DFT (LDA) predicts that 4H-GeC has a computed widest band gap in the vicinity of the Fermi level of 2.114 eV and a computed energy gap between occupied and unoccupied states of 2.114 eV.
DFT-r2SCAN predicts that a nitrogen-for-oxygen substitution (NO) (site 2 of 2) in Gd3 O6 Y1 (#148) (4.17% N substitution) has a computed widest band gap in the vicinity of the Fermi level of 2.361 eV and a computed energy gap between occupied and unoccupied states of 1.303 eV.
DFT-HSE06 predicts that a neutral tin vacancy (VSn) (site 1 of 2) in Mg1 O8 Sn3 Zn1 (#8) (26-atom simulation cell) has a computed widest band gap in the vicinity of the Fermi level of 1.905 eV, a computed energy gap between occupied and unoccupied states of 1.905 eV, a net spin magnetization integrated over the cell of 4 μB and a maximum spin magnetic moment on a single atom of 0.850 μB.
DFT-r2SCAN gives F6 Ga1 Y1 (#225) a computed widest band gap in the vicinity of the Fermi level of 7.613 eV and a computed energy gap between occupied and unoccupied states of 7.613 eV.
Measurements on undoped ZnV2O6 (C2/m) find a band gap of 2.09 eV (powder, diffuse reflectance). DFT-r2SCAN gives a neutral Zn-on-V antisite (7-fold site) in ZnV2O6 (Amm2) (36-atom cell) (remark: doubtful: the moment doesn't fit the electron count, so bands are partly filled on this k-mesh) a computed widest band gap in the vicinity of the Fermi level of 0.838 eV and a computed energy gap between occupied and unoccupied states of 0.000 eV.
DFT-r2SCAN gives Hg2 Mg1 S4 Zn1 (#156) a computed widest band gap in the vicinity of the Fermi level of 0.774 eV and a computed energy gap between occupied and unoccupied states of 0.774 eV.
r2SCAN0 predicts that a neutral native tin interstitial (Sn_i) in Pt2 S10 Sn3 (#164) (45-atom simulation cell) has a computed widest band gap in the vicinity of the Fermi level of 0.451 eV and a computed energy gap between occupied and unoccupied states of 0.000 eV.
In the lab, undoped Cd1 Ga2 O4 (Fd-3m) shows a band gap of 3.5 eV (powder, diffuse reflectance). DSH gives a zinc-for-gallium substitution (ZnGa) in Cd1 Ga2 O4 (#111) (1-in-8 replacement) a computed widest band gap in the vicinity of the Fermi level of 2.424 eV, a computed energy gap between occupied and unoccupied states of 1.189 eV, a net spin magnetization integrated over the cell of 1 μB and a maximum spin magnetic moment on a single atom of 0.250 μB.
Experimentally, undoped ZnS (zinc blende, F-43m) has a band gap of 3.68 eV (direct, bulk). PBEsol+D3(BJ) predicts that As substituting for S (site 7 of 8) in ZnS (P3m1) (1 in 24) has a computed widest band gap in the vicinity of the Fermi level of 1.867 eV and a computed energy gap between occupied and unoccupied states of 0.000 eV.
Measurements on undoped Cu2SiS3 (Cc) find a band gap of 2.56 eV (powder). DFT-HSE06 gives a chromium-for-copper substitution (CrCu) (site 1 of 2) in monoclinic Cu2SiS3 (8.33% Cr substitution) a computed widest band gap in the vicinity of the Fermi level of 1.563 eV, a computed energy gap between occupied and unoccupied states of 1.563 eV, a net spin magnetization integrated over the cell of 5 μB and a maximum spin magnetic moment on a single atom of 3.976 μB.
DFT-HSE06 gives a neutral hydrogen vacancy (VH) (1-fold site) in H5 K3 Pd1 (#127) (36-atom simulation cell) a computed widest band gap in the vicinity of the Fermi level of 1.543 eV, a computed energy gap between occupied and unoccupied states of 1.543 eV, a net spin magnetization integrated over the cell of 1 μB and a maximum spin magnetic moment on a single atom of 0.206 μB.
Experimentally, InAs0.50Sb0.50 (alloy, zinc blende, F-43m) has a band gap of 0.11 eV (film, 5 K, magneto-infrared transmission). LAK predicts that a neutral interstitial oxygen atom (O_i) in As1 In2 Sb1 (#26) (32-atom simulation cell) has a computed widest band gap in the vicinity of the Fermi level of 0.351 eV and a computed energy gap between occupied and unoccupied states of 0.351 eV.
AM05 gives an indium-for-germanium substitution (InGe) in Ge1 Si5 (#3) (1-in-8 replacement) a computed widest band gap in the vicinity of the Fermi level of 0.289 eV and a computed energy gap between occupied and unoccupied states of 0.000 eV.
B1WC gives an antimony-for-tellurium substitution (SbTe) (site 2 of 4) in Hg2 S1 Te2 Zn1 (#8) (1-in-12 replacement) (remark: doubtful) a computed widest band gap in the vicinity of the Fermi level of 0.277 eV and a computed energy gap between occupied and unoccupied states of 0.277 eV.
r2SCAN+rVV10 predicts that Mg2 O7 Zn5 (#71) has a computed widest band gap in the vicinity of the Fermi level of 2.256 eV and a computed energy gap between occupied and unoccupied states of 2.256 eV.
DFT-PBEsol gives a gallium-for-boron substitution (GaB) in B2 Ca1 O6 Si1 (#148) (25% Ga substitution) a computed widest band gap in the vicinity of the Fermi level of 4.144 eV and a computed energy gap between occupied and unoccupied states of 4.144 eV.
DFT-HSE06 gives Ge3 Si13 (#1) a computed widest band gap in the vicinity of the Fermi level of 1.000 eV and a computed energy gap between occupied and unoccupied states of 1.000 eV.
DSH predicts that Al1 As2 B1 (#1) has a computed widest band gap in the vicinity of the Fermi level of 1.415 eV and a computed energy gap between occupied and unoccupied states of 1.415 eV.
ωB97X gives Co1 O8 Sr4 Ti1 (#65) a computed widest band gap in the vicinity of the Fermi level of 7.160 eV, a computed energy gap between occupied and unoccupied states of 7.160 eV and a maximum spin magnetic moment on a single atom of 0.987 μB.
DFT-PBEsol predicts that a strontium-for-lanthanum substitution (SrLa) in La1 O6 Sc3 (#146) (1-in-4 replacement) (remark: doubtful: the moment doesn't fit the electron count, so bands are partly filled on this k-mesh) has a computed widest band gap in the vicinity of the Fermi level of 4.279 eV and a computed energy gap between occupied and unoccupied states of 0.000 eV.
PBE0 gives Rb substituting for K in Fr2KFeF6 (Fm-3m) (1 in 4) a computed widest band gap in the vicinity of the Fermi level of 5.857 eV, a computed energy gap between occupied and unoccupied states of 5.857 eV, a net spin magnetization integrated over the cell of 20 μB and a maximum spin magnetic moment on a single atom of 4.348 μB.
In experiments on undoped ZnSnO3 (R-3), the band gap is 3.7 eV (powder, optical absorption). DFT-r2SCAN predicts that a gold-for-tin substitution (AuSn) in ilmenite-type ZnSnO3 (1-in-8 replacement) has a computed widest band gap in the vicinity of the Fermi level of 0.941 eV and a computed energy gap between occupied and unoccupied states of 0.941 eV.
In experiments on Hf1 O4 Si1 (amorphous), the band gap is 6.0 eV. DFT-HSE06 gives Hf1 O4 Si1 (#141) a computed widest band gap in the vicinity of the Fermi level of 7.291 eV and a computed energy gap between occupied and unoccupied states of 7.291 eV.
HSE06+D3(BJ) gives an iodine-for-tellurium substitution (ITe) in Se3 Te1 W2 (#10) (1-in-4 replacement) a computed widest band gap in the vicinity of the Fermi level of 0.893 eV and a computed energy gap between occupied and unoccupied states of 0.000 eV.
Experimentally, Mg2 O4 Si1 (forsterite, Pnma) has a band gap of 8.7 eV (300 K, normal-incidence specular reflectance). mBEEF predicts that Mg2 O4 Si1 (#36) has a computed widest band gap in the vicinity of the Fermi level of 5.833 eV and a computed energy gap between occupied and unoccupied states of 5.833 eV.
DD-RSH-CAM gives wurtz-stannite MgCu2SiSe4 a computed widest band gap in the vicinity of the Fermi level of 2.659 eV and a computed energy gap between occupied and unoccupied states of 2.659 eV.
HSEsol predicts that Cu2MoSe4 (I-42m) has a computed widest band gap in the vicinity of the Fermi level of 1.500 eV and a computed energy gap between occupied and unoccupied states of 1.500 eV.
As measured, undoped Cu3PSe4 (Pmn21) has a band gap of 1.35 eV (optical band gap). TPSSh predicts that a cobalt-for-copper substitution (CoCu) (site 2 of 2) in enargite-type Cu3PSe4 (1-in-12 replacement) (remark: doubtful: the result may owe much to the strain of another method's geometry) has a computed widest band gap in the vicinity of the Fermi level of 0.660 eV and a computed energy gap between occupied and unoccupied states of 0.660 eV.
M06 gives Al2 In2 N5 Sc1 (#8) a computed widest band gap in the vicinity of the Fermi level of 3.747 eV and a computed energy gap between occupied and unoccupied states of 3.747 eV.
DFT-PBEsol predicts that In substituting for Mg in MgZnSe2 (I-42d) (1 in 8) has a computed widest band gap in the vicinity of the Fermi level of 1.378 eV and a computed energy gap between occupied and unoccupied states of 0.000 eV.
Experimentally, YNbO4 (C2/c) has an optical gap of 4.4 eV (at an unstated temperature, from Tauc plots of transmittance, on a single crystal). DFT-HSE06 predicts that an indium-for-niobium substitution (InNb) in M-YNbO4 (1-in-4 replacement) has a computed widest band gap in the vicinity of the Fermi level of 3.318 eV, a computed energy gap between occupied and unoccupied states of 1.850 eV, a net spin magnetization integrated over the cell of 2 μB and a maximum spin magnetic moment on a single atom of 0.795 μB.
r2SCANh gives C substituting for Ge (site 2 of 8) in Ge2Si (P1) (1 in 16) a computed widest band gap in the vicinity of the Fermi level of 0.306 eV and a computed energy gap between occupied and unoccupied states of 0.306 eV.